DFT results

Crystal & Symmetry & Case & Functional & Remark & Mean atomic volume [Å³/atom] & experimental value \\
\hline
Ag$_5$F$_4$I & I4/m & +0.75% biaxial strain parallel to (001) & DFT (PBEsol) & - & 16.9 & - \\
TaAlGe & I4mm & - & DFT (PBEsol) & - & 16.1 & - \\
PdAg4Zn4 & I4/mmm & - & r²SCAN+D3(BJ)-ATM+SOC & - & 15.3 & - \\
4H-Ge & - & under uniaxial strain of +1% in the [0001] direction & SOGGA & - & 22.6 & unstrained Ge (Fd-3m): volume 22.64 Å³/atom (298 K, diffraction) \\
MgLaNi$_2$Sb$_2$ & P$\bar{3}$m1 & - & MS0 & - & 19.8 & - \\
LiCdInSe$_3$ & Cm & - & MACE-MPA-0 (machine-learned potential) & - & 27.9 & - \\
Ta$_4$VWMn$_2$ & P4/mmm & +3% biaxial strain parallel to (001) & PET-MAD-S 1.6 (machine-learned potential) & - & 16.0 & - \\
Cu4AgGa & Cmmm & - & r2SCAN meta-GGA & - & 13.0 & - \\
ZnAc$_2$O$_4$ & I4/mmm & -1% biaxial strain parallel to (001) & DFT (PBEsol) & - & 14.4 & - \\
C$_5$RuSe$_5$ & C2/c & - & rVV10 & - & 25.1 & - \\
FePd5Sb & P4/mmm & - & DFT (PBEsol) & - & 16.0 & - \\
KHCl$_2$ & I4/mcm & - & r²SCAN+rVV10 & - & 22.5 & - \\
TiAgCo$_2$ & P4/mmm & - & r2SCAN meta-GGA & doubtful & 13.2 & - \\
Cr$_3$NiP$_4$ & Cm & - & DFT (PBEsol) & - & 11.8 & - \\
Ni$_2$FeTaO$_6$ & R3 & - & PET-OMat-S (machine-learned potential) & - & 10.8 & - \\
BaRh$_2$Sn & P6$_3$/mmc & - & HSE06 hybrid DFT & - & 24.5 & - \\
Pb$_3$CdS$_4$ & Pmn2$_1$ & - & PET-MAD-S 1.6 (machine-learned potential) & - & 25.5 & - \\
Cu$_2$Pb$_2$PBi$_3$ & C2 & - & DFT (PBEsol) & - & 29.3 & - \\
D019 Fe$_3$Ge & P6$_3$/mmc & -1.2% biaxial strain parallel to (0001) & SevenNet-0 (machine-learned potential) & - & 11.8 & unstrained Fe3Ge (P63/mmc): volume 12.21 Å³/atom (diffraction) \\
Tl$_2$AsBi & I$\bar{4}$2d & - & r2SCAN meta-GGA & - & 35.6 & - \\
Pd$_2$Ge$_3$Si & Aem2 & - & DFT (PBEsol) & - & 16.7 & - \\
Cu2GaAlSe4 & Aem2 & +3.6% biaxial strain in the (001) plane & SG4 & - & 21.9 & - \\
Co$_7$NiGe$_4$ & C2/m & - & HSE06 hybrid DFT & doubtful: the cell isn't fully relaxed & 11.8 & - \\
pyrite-type PtO$_2$ & - & -2.4% biaxial strain parallel to (111) & r2SCAN meta-GGA & - & 9.7 & - \\
Zr2Ag2Ga3Sn & Fmmm & - & DFT (PBEsol) & - & 18.0 & - \\
MnCoCu2Te4 & P-42m & - & PET-OMat-S (machine-learned potential) & - & 24.4 & - \\
Sr$_3$SnS & Pm$\bar{3}$m & - & DFT-LDA & - & 33.5 & - \\
Ti$_3$Co$_3$Cu$_4$ & P3m1 & - & EAM (force field) & doubtful: it relaxed to a cell whose proportions differ from the given one's by over 8% & 13.6 & - \\
CoAgBi$_6$ & R$\bar{3}$ & - & PET-OMat-S (machine-learned potential) & - & 28.4 & - \\
Ti$_6$C$_5$S & C2/m & pressurized to 3 GPa & r2SCAN meta-GGA & - & 10.8 & - \\
Zr$_2$Si$_5$C$_7$ & R3m & - & r2SCAN meta-GGA & - & 12.0 & - \\
AlGaN$_2$ & P3m1 & under uniaxial strain of -1.2% in the [0001] direction & SCAN & - & 11.0 & - \\